{"formula": "VRh", "sg": "P4/mmm", "xc": "PET-OMat-S (machine-learned potential)", "average volume per atom [A^3/atom]": 14, "experiment": "volume 13.58 Å³/atom (diffraction)"}
{"formula": "L10 AuCu", "sg": "#123", "case": "-0.8% uniaxial strain along [110]", "xc": "PET-MAD-S 1.6 (machine-learned potential)", "average volume per atom [A^3/atom]": 15, "experiment": "unstrained AuCu (P4/mmm): volume 14.39 Å³/atom (diffraction)"}
{"formula": "AgScSe₂", "sg": "#84", "xc": "LAK", "average volume per atom [A^3/atom]": 33}
{"formula": "ScPt₂Ga", "sg": "#123", "xc": "DFT-LDA", "average volume per atom [A^3/atom]": 16}
{"formula": "FePt₃Ni₃", "sg": "#160", "xc": "DFT (PBEsol)", "average volume per atom [A^3/atom]": 13}
{"formula": "La₄CoBi₂", "sg": "#11", "xc": "HSE12", "average volume per atom [A^3/atom]": 32}
{"formula": "Ag₂GeS₃", "sg": "#9", "case": "-1.5% biaxial strain in the (001) plane", "xc": "DFT (PBEsol)", "average volume per atom [A^3/atom]": 21, "experiment": "unstrained Ag2GeS3 (Cmc21): volume 22.06 Å³/atom (diffraction)"}
{"formula": "Pd6NiAg", "sg": "P4/mmm", "case": "+0.5% uniaxial strain along [001]", "xc": "EAM (force field)", "average volume per atom [A^3/atom]": 15}